AlGaB₂N₄ (#160), +1% biaxial strain in the (0001) plane
functional: PET-OMAD-S (machine-learned potential)
strain energy per atom: 2.830 meV/atom
⟨σ_∥⟩ (tension positive): 5.334 GPa

Ba2AgAsO6 (I4/m)
functional: GGA-PBEsol
electron band mass: 1.73 m0

alpha-MgCl₂ (#166), +3.6% shear strain between [1-100] and [11-20]
functional: HSE06+D3
frequency of the lowest Γ-point optical mode (negative values denote imaginary frequencies): 152.3 1/cm

BN (#42)
functional: GW (G0W0@HSE06)
calculated minimum direct band gap: 6.837 eV
expt.: BN (hexagonal layered, P63/mmc): smallest direct gap 6.36 eV (film, 300 K, photocurrent excitation spectroscopy)

Ga₄HgZnPd₂La₂ (#21)
functional: HSE06
volume: 20.4 Å^3/atom

PtLi₂H₆ (#225)
functional: r²SCAN
remark: without LO-TO splitting
highest optical phonon frequency at Γ: 2214 1/cm

AgAu₅ (#65), +1% uniaxial strain along [010]
functional: LDA
volume: 16.5 Å^3/atom

PdYAs (#187)
functional: r²SCAN
intrinsic resistivity at 300 K: 39.7 μΩ cm

CdAl2Te4 (P-42m), on the lattice of ZnAl2Te4
functional: HSE06
calculated minimum direct band gap: 2.249 eV

NbVMo2 (P4/mmm)
functional: OFR2
D(E) averaged from about 0.2 eV below to about 0.2 eV above E_F: 0.674 states/eV per atom
avg. Fermi velocity v_F: 6.463 10⁵ m/s

SnAu (#225)
functional: HISS
volume: 23.0 Å^3/atom
expt.: SnAu (P63/mmc): volume 22.35 Å³/atom (diffraction)

ordered FeSi₀.₅Ge₀.₅ (#123)
functional: GGA-PBEsol
E_form: -0.34 eV per atom

L10 AuPd (P4/mmm)
functional: HSE06
D(E) averaged from about 0.4 eV below to about 0.4 eV above E_F: 0.469 states/eV per atom

Bi₂S₂Te (#12), -1.5% uniaxial strain along [100]
functional: rev-vdW-DF2
strain energy per atom: 1.101 meV/atom
stress along the uniaxial loading direction (positive for tension): -0.793 GPa

SnAs (C2/m)
functional: rVV10
highest phonon frequency at q = 0 for the cell used in the calculation: 210.9 1/cm

MgLaRh4 (F-43m)
functional: r2SCAN+rVV10
E_form: -0.45 eV per atom

Al₂Co₅ (#166)
functional: SevenNet-0 (machine-learned potential)
G_H: 54.51 GPa
Hill-averaged Young's modulus: 150.9 GPa
elastic stiffness coefficient c11: 370.1 GPa
elastic stiffness coefficient c12: 160.9 GPa
elastic stiffness coefficient c13: 117.1 GPa
elastic stiffness coefficient c33: 428.4 GPa

ordered CsCl₀.₂₅Br₀.₇₅ (#221), on the lattice of Fr4ClBr3
functional: LDA
calculated minimum direct band gap: 3.901 eV

ZrAg₂Cs₂S₃Se (#1)
functional: optB88-vdW
remark: doubtful
reciprocal of the direction-averaged inverse hole effective mass: 0.936 m0

AgPdSc₂ (#71)
functional: LDA
calculated bandgap: 0.00 eV

zircon-type HfSiO₄
functional: GGA-PBEsol
volume: 10.7 Å^3/atom
expt.: volume 10.73 Å³/atom (diffraction)

RbZnBi (P-6m2)
functional: PET-OMat-S (machine-learned potential)
frequency of the lowest Γ-point optical mode (negative values denote imaginary frequencies): 39.34 1/cm

In₂AlGaAs₄ (#10)
functional: HSE06
remark: doubtful: the cell and its end members may not have kept one structure
excess enthalpy over a mechanical mixture of P2/m GaAl₃As₄ and P2/m GaIn₃As₄: 22.63 meV/atom

AgSbSe₂ (#62), on the lattice of AgSbS2
functional: GGA-PBEsol
mean distance to the closest neighbouring atom: 2.532 angstrom
Se-site bond distance averaged over the first neighbor shell: 2.588 angstrom